First-principles data

Task: estimate the PBEsol result for Ni1 Ta7 (space group I4/mmm) (at 3 GPa).
Answer: volume per atom 16.6 Å3/atom

Task: estimate the PBEsol result for Ag1 Au6 Ti1 (space group C2/m).
Answer: volume per atom 16.7 Å3/atom

Task: estimate the PBEsol result for Al1 Co2 Rh2 Ti2 Zn1 (space group P-4m2).
Answer: volume per atom 12.8 Å3/atom

Task: estimate the rVV10 result for C₆H₁₆B₂Cl₄N₂ (space group P-1) ((001) plane strained biaxially by +3%).
Answer: volume per atom 10.1 Å3/atom

Q: What does r2SCAN+rVV10 give for Ni3Al (space group I4/mmm)?
A: The volume per atom is 10.9 Å3/atom.

Q: What does HSE06 give for Ag3 O1 P1 Te3 (space group Cm)?
A: The volume per atom is 27.7 Å3/atom.

Q: What does SevenNet-0 (machine-learned potential) give for La1 Na1 O6 Ti2 (space group P4/mmm) (at 5 GPa)?
A: The volume per atom is 11.6 Å3/atom.

Experimentally, Pd (Fm-3m) has a volume of 14.75 Å³/atom (diffraction).
Task: estimate the r2SCAN result for bcc Pd.
Answer: volume per atom 15.1 Å3/atom

Q: What does PBEsol give for Ba2 O6 Sc1 Ta1 (space group P4/mmm) (uniaxial [001] strain of -1%)?
A: The volume per atom is 13.7 Å3/atom.

Task: estimate the PBEsol result for Al2 N1 Zn1 (space group Cmcm).
Answer: volume per atom 12.0 Å3/atom

Task: estimate the PBEsol result for Sb2 Sn1 Sr1 Zn1 (space group Cmc2₁).
Answer: volume per atom 28.0 Å3/atom

As measured, Ge3Bi2Te6 (R3m) at ambient pressure has a volume of 28.37 Å³/atom (diffraction).
Q: What does rVV10 give for Ge3Bi2Te6 (space group R3m) (at 4 GPa)?
A: The volume per atom is 29.4 Å3/atom.